First-principles data

compound	symmetry	system	functional	remark	result	experiment
Co₃Al	Fm-3m	-	PBEsol+SOC	-	electronic DOS in a window of about ±0.2 eV centered on the Fermi energy 1.235 states/eV per atom; maximum atom-resolved spin moment 1.675 Bohr magnetons; largest magnitude of the atomic orbital moment μL 0.097 Bohr magnetons	-
ilmenite-type ZnGeO₃	R-3	-	AK13	-	calculated minimum direct band gap 3.653 eV	-
Ba2AgAs	R-3m	-	r2SCAN	without LO-TO splitting	top zone-centre optical mode 129 cm-1	-
ordered Sr₀.₅Ca₀.₅F₂	R-3m	-	r2SCAN	-	lowest zone-center optical phonon frequency (negative if imaginary) 118.4 cm-1; mean phonon thermal conductivity κph at a temperature of 300 K 5.805 W m-1 K-1; phonon thermal conductivity perpendicular to the c-axis at 300 K 5.901 W m-1 K-1; lattice thermal conductivity in the c direction at 300 K 5.612 W m-1 K-1; Tr(κL)/3 at 300 K with zero isotopic mass variance 5.817 W m-1 K-1	Sr0.5Ca0.5F2 (alloy, Fm-3m): thermal conductivity 3.38 W/(m K) (295 K)
PbHgSTe	Pmm2	-	PBEsol	doubtful: it relaxed to a cell whose proportions differ from the given one's by over 8%; without LO-TO splitting	top zone-centre optical mode 223 cm-1	-
FeNiSb	P-62m	-	PBEsol	not the ground state	V/N 14.5 Å³ per atom	-
AuCuIn4	P4/mmm	+0.5% biaxial strain in the (110) plane	HSE06	-	calculated Eg 0.00 eV	-
W3TiC4	Cmmm	-	optB86b-vdW	-	formation energy -0.17 eV per atom	-